{"compound": "tetragonal intermetallic AgIn5", "space_group": "#123", "method": "PBEsol", "ΔHf [eV atom⁻¹]": 0.00}
{"compound": "rhombohedral Al7N2P4As", "space_group": "#160", "method": "MACE-MPA-0 (machine-learned potential)", "single-crystal elastic constant C44 [GPa]": 35.22, "ν (Hill average)": 0.331, "HV (empirical estimate) [GPa]": 5.641, "longitudinal wave velocity of the polycrystalline aggregate [km/s]": 7.354, "transverse acoustic velocity vT in polycrystalline form [km/s]": 3.693, "θD from the mean sound velocity [K]": 470.5}
{"compound": "monoclinic In2Al2SbAs3", "space_group": "#8", "method": "r2SCAN", "electron effective mass [mₑ]": 0.08}
{"compound": "monoclinic Ca3PBrI2", "space_group": "#6", "system": "on the lattice of Cd3PBrI2", "method": "LDA", "calculated minimum direct band gap [eV]": 1.885}
{"compound": "W7Ir", "space_group": "C2/m", "method": "PBEsol", "compression modulus [GPa]": 326}
{"compound": "cubic ordered Ba0.75Sr0.25O", "space_group": "#221", "system": "+3% shear strain between [110] and [001]", "method": "HSE06", "calculated bandgap energy [eV]": 3.44}
{"compound": "rhombohedral potassium hydride (KH)", "space_group": "#160", "method": "BLYP", "atomic volume [Å³/atom]": 23.2, "observed": "KH (Fm-3m): volume = 23.15 Å³/atom (diffraction)"}
{"compound": "rhombohedral ordered AlP0.5As0.5", "space_group": "#160", "system": "+1.5% biaxial strain in the (0001) plane", "method": "r2SCAN", "strain component in the direction normal to (0001) [%]": -0.718}
{"compound": "monoclinic gallium niobium oxide (GaNbO4)", "space_group": "#12", "method": "r2SCAN", "ΔHf [eV atom⁻¹]": -2.57}
{"compound": "rhombohedral intermetallic NbAgCo3Ni", "space_group": "#160", "system": "-0.75% biaxial strain in the (0001) plane", "method": "vdW-DF-cx", "DOS within ~0.2 eV of EF [states/eV per atom]": 1.051, "spin polarization around the Fermi energy [%]": -46.00, "highest spin magnetic moment among all atomic sites [μ_B]": 0.985}
{"compound": "tetragonal KMg4SbBi2", "space_group": "#123", "system": "+2.4% uniaxial strain along [001]", "method": "TM", "atomic volume [Å³/atom]": 30.7}
{"compound": "orthorhombic Na3TaSe2S2", "space_group": "#42", "method": "r2SCAN+D3(BJ)-ATM", "alloy formation enthalpy from the I-42m parent compounds Na3TaS4 and Na3TaSe4 [meV/atom]": 0.606}
{"compound": "YLuGa2Te6", "space_group": "Cm", "method": "vdW-DF-cx", "electron effective mass [mₑ]": 0.27}
{"compound": "cubic intermetallic Ta3Ni", "space_group": "#223", "method": "PET-OMat-S (machine-learned potential)", "ΔHf [eV atom⁻¹]": -0.07}
{"compound": "rhombohedral ordered AlP0.6As0.4", "space_group": "#160", "system": "-1.2% biaxial strain in the (0001) plane", "method": "r2SCAN-L", "atomic volume [Å³/atom]": 20.9}
{"compound": "tetragonal SrZn2GeSi", "space_group": "#107", "method": "HISS", "DOS within ~0.2 eV of EF [states/eV per atom]": 0.121}